Simulation summary

Task: estimate the r2SCAN+D3(BJ) result for InAl$_{2}$Sb$_{2}$As (space group P3m1) (pressurized to 6 GPa).
Answer: harmonic mean of the directional hole effective masses 0.192 m_0

Q: What does GFN1-xTB (tight binding) give for TiO2 (space group P6222) (-1% biaxial strain in the (10-10) plane) (remark: doubtful)?
A: The harmonic mean of the directional hole effective masses is 2.631 m_0.
Experiment gives unstrained TiO2 (anatase, I41/amd) a hole mass of 0.8 m_e (298 K).

Task: estimate the SCAN result for scandium indium gallium nitride (Sc$_{3}$In$_{3}$GaN$_{7}$) (space group R3m) ((0001) in-plane biaxial strain of +0.75%).
Answer: harmonic mean of the directional hole effective masses 0.486 m_0

Task: estimate the GLLB-SC result for Ca2NF (space group P-3m1) (remark: doubtful).
Answer: harmonic mean of the directional hole effective masses 1.939 m_0

Task: estimate the PBE result for zinc metagermanate (space group C2/c) (under uniaxial strain of +3.6% in the [001] direction) (remark: doubtful).
Answer: harmonic mean of the directional hole effective masses 2.043 m_0

Task: estimate the PBEsol result for B20 ruthenium monosilicide (remark: doubtful: the gap is so narrow that the bands may be inverted).
Answer: harmonic mean of the directional hole effective masses 1.451 m_0

Task: estimate the RPBE result for the Ca-Mg-Bi compound CaMg$_{2}$Bi$_{2}$ (space group P$\bar{3}$m1).
Answer: harmonic mean of the directional hole effective masses 0.077 m_0, isotropic shear modulus μ (Hill approximation) 21.59 GPa, modulus of elasticity (Hill average) 53.20 GPa, elastic tensor component C$_{11}$ 64.58 GPa and elastic tensor component C$_{12}$ 22.36 GPa
In experiments on it, the hole mass is 0.46 m_e (single crystal, density-of-states mass from room-temperature Seebeck and Hall data).

Q: What does PBE give for scandium aluminum nitride (Sc$_{3}$Al$_{2}$N$_{5}$) (space group R$\bar{3}$m) ((0001) in-plane biaxial strain of +2.4%)?
A: The harmonic mean of the directional hole effective masses is 0.443 m_0, the ΔE vs. the undeformed cell is 18.02 meV atom⁻¹ and the direction-averaged in-plane stress σ$_{ip}$ (positive for tension) is 11.39 GPa.

Task: estimate the r2SCAN result for scandium gallium oxide (ScGa$_{3}$O$_{6}$) (space group Cm) ((001) in-plane biaxial strain of +1%) (remark: doubtful).
Answer: harmonic mean of the directional hole effective masses 1.336 m_0

Q: What does PBEsol give for lithium bismuth niobium oxide (Li$_{2}$BiNbO$_{6}$) (space group R3) ((0001) in-plane biaxial strain of -1.5%) (remark: doubtful)?
A: The harmonic mean of the directional hole effective masses is 2.216 m_0.

Task: estimate the PBE+D3 result for Si$_{3}$CO$_{8}$ (space group C2).
Answer: harmonic mean of the directional hole effective masses 2.132 m_0

Q: What does r2SCAN give for Ag$_{2}$La$_{2}$Si$_{3}$O$_{10}$ (space group I4/mmm) (in the unit cell of Na$_{2}$La$_{2}$Si$_{3}$O$_{10}$)?
A: The harmonic mean of the directional hole effective masses is 1.768 m_0.

Task: estimate the PBE result for H$_{2}$CdSnO$_{4}$ (space group Pm) (remark: doubtful).
Answer: harmonic mean of the directional hole effective masses 1.759 m_0

Q: What does r2SCAN give for cubic BaTiO3 (space group Pm-3m) (+2.4% biaxial strain in the (001) plane) (remark: doubtful)?
A: The harmonic mean of the directional hole effective masses is 1.226 m_0.

Q: What does r2SCAN give for gallium aluminum antimonide (Ga$_{6}$AlSb$_{7}$) (space group Imm2) (pressurized to 6 GPa)?
A: The harmonic mean of the directional hole effective masses is 0.125 m_0.

Q: What does PBE give for Sr2H3I (space group P-3m1) (+2% uniaxial strain along [1-100])?
A: The harmonic mean of the directional hole effective masses is 0.337 m_0, the ΔE vs. the undeformed cell is 1.071 meV atom⁻¹ and the longitudinal stress in uniaxial tension (+) or compression (−) is 0.886 GPa.